First-principles data

- VNbO4 (P-4m2), 4 GPa: DFT (r2SCAN) total magnetic moment per atom 0.33 μB/atom
- HgMg3S2Se2 (P3m1): HSE06@PBE calculated lowest direct band-gap energy E_dir 2.106 eV
- CrVCl6 (R3): rev-vdW-DF2 maximum local spin moment 2.752 μB
- MnPtGeSi (P21): DFT (PBEsol) volume 13.7 Å^3/atom
- gallium antimonide (F-43m), lattice parameters set to InSb values: PW91 bulk modulus K 15 GPa; vs observed: unstrained GaSb (zincblende, F-43m): bulk modulus 57 GPa
- rhombohedral molybdenum(IV) sulfide, 0.5 GPa: GFN1-xTB (tight binding) (remark: doubtful: it relaxed to a cell whose proportions differ from the given one's by over 8%; without LO-TO splitting) maximum zone-center phonon frequency (no LO-TO splitting) 405 1/cm; vs observed: MoS2 (P63/mmc) at ambient pressure: highest zone-centre phonon 470 cm⁻¹ (300 K, infrared reflectivity)
- NbMo (Cmmm): PET-MAD-S 1.6 (machine-learned potential) volume 16.8 Å^3/atom
- MgCd5Te6 (P3m1): HSE06@PBE calculated lowest direct band-gap energy E_dir 1.691 eV
- InSbSe2Te, 2D slab: WC (remark: doubtful) ionisation energy 5.75 eV
- Mg5SSe4 (R3m): PET-OMat-S (machine-learned potential) formation enthalpy -1.28 eV per atom
- zirconium oxide (Pca21), -0.5% isotropic strain within the (001) plane: DFT (LDA) calculated VBM–CBM gap 3.81 eV; vs observed: unstrained ZrO2 (phase not stated): band gap 5.8 eV (indirect)
- Cu2InAlO4 (P-3m1), +3% biaxial strain in (10-10), no Poisson relaxation: SevenNet-l3i5 (machine-learned potential) E_strained − E_unstrained 26.52 meV per atom, average in-plane normal stress (+ tensile, − compressive) 10.83 GPa
- MoReTe4 (P-6m2): PBE+D3(BJ) formation enthalpy -0.03 eV per atom
- Ti3MoSi2C6 (C2): DFT (r2SCAN) density of states within about 0.4 eV of the Fermi energy 0.433 states/eV per atom
- tungsten disulphide, 2D slab: GFN1-xTB (tight binding) (remark: without LO-TO splitting) maximum zone-center phonon frequency (no LO-TO splitting) 450 1/cm
- yttrium niobate (P21/c): DFT (PBE) hole conductivity effective mass (directional harmonic mean) 4.828 m0
- Y2InGaO6 (P-6m2): DFT (PBEsol) hole conductivity effective mass (directional harmonic mean) 1.151 m0
- WMoO6 (Pmma): DFT (PBEsol) (remark: doubtful: the gap is so narrow that the bands may be inverted) average electron effective mass 0.21 m0
- VSSe (P3m1): PBE+D3(BJ) volume 17.4 Å^3/atom
- bcc gold: DFT (PBEsol) (remark: doubtful) density of states within about 0.2 eV of the Fermi energy 0.281 states/eV per atom
- MgSnP2 (Ima2): PBE+D3 formation enthalpy 0.15 eV per atom
- glaserite-type Na2BaMgP2O8 (P-3m1): DFT (LDA) calculated VBM–CBM gap 4.92 eV
- SbGa2N3 (P3m1): WC density of states within about 0.4 eV of the Fermi energy 0.194 states/eV per atom
- CdZn2HgSe2Te2 (Cmm2), [010]–[100] shear strain: +6.75%: DFT (r2SCAN) mean nearest-neighbour distance 2.585 Å, shortest Cd–neighbor distance in the first coordination shell 2.658 Å, maximum first-shell bond length around cadmium 2.811 Å